DFT results

| crystal | symmetry | case | theory | remark | volume [Å³/atom] | lab value |
|---|---|---|---|---|---|---|
| Mn3SnN | Cmcm, No. 63 | - | HSE06 | doubtful: it relaxed to a cell whose proportions differ from the given one's by over 8% | 16 | - |
| Fe2Pd4SeS3 | Cm, No. 8 | - | r2SCAN | - | 15 | - |
| NaLuTe2 | P-6m2, No. 187 | - | PBEsol | - | 29 | - |
| La2OsRhSi4 | Amm2, No. 38 | under uniaxial strain of -2% in the [100] direction | PET-OMAD-S (machine-learned potential) | - | 18 | - |
| CaMgCo2Si2 | P-3m1, No. 164 | P = 6 GPa | PBEsol | - | 15 | - |
| KCo2S2 | I4/mmm, No. 139 | - | HSE06 | - | 20 | - |
| YGaSiGe | P4/mmm | - | r2SCAN+SOC | - | 19 | - |
| In3NP2 | P3m1, No. 156 | - | SevenNet-l3i5 (machine-learned potential) | - | 22 | - |
| sodium bifluoride | R-3m, No. 166 | - | HSE06 | - | 12 | volume 11.98 Å³/atom (diffraction) |
| ordered Cu3Si0.5Ge0.5 | Pmm2, No. 25 | under uniaxial strain of -2% in the [100] direction | PBEsol | - | 12 | - |
| CaSn2S3 | P-3m1, No. 164 | P = 3 GPa | PBEsol | - | 23 | - |
| TaMoNiAl9 | R3, No. 146 | P = 5 GPa | PET-OMat-S (machine-learned potential) | - | 15 | - |
| Rb2CaF2I2 | I4/mmm, No. 139 | - | r2SCAN | - | 29 | - |
| C18H10Cl2Sb2 | P21/c | - | HSE06+D3 | - | 14 | - |
| ZrSnS2Se2 | Cm, No. 8 | biaxial ε∥ = -1.5%, (010) plane | r2SCAN | - | 25 | - |
| MoNi9Sb2 | P4/mmm, No. 123 | - | MACE-MPA-0 (machine-learned potential) | - | 13 | - |
| magnesium telluride | F-43m, No. 216 | under uniaxial strain of -3% in the [111] direction | PET-MAD-S 1.6 (machine-learned potential) | - | 33 | unstrained MgTe (P63mc): volume 32.42 Å³/atom (diffraction) |
| trigonal tellurium | P3121, No. 152 | - | r2SCAN | - | 36 | volume 33.94 Å³/atom (diffraction) |
| SnPt4SSe9 | P3m1, No. 156 | - | rev-vdW-DF2 | - | 21 | - |
| V2Cu3 | I4/mmm, No. 139 | - | PBEsol | - | 12 | - |
| Bi2Sb2STe5 | P2/m, No. 10 | biaxial ε∥ = +1.5%, (001) plane | rev-vdW-DF2 | - | 33 | - |
| Sb2Se3S | Cm | - | rVV10 | - | 28 | - |
| Ir2NiCuAl6 | Amm2, No. 38 | P = 5 GPa | r2SCAN | - | 13 | - |
| Pb2Cd2S3Te | P4mm, No. 99 | - | r2SCAN | - | 27 | - |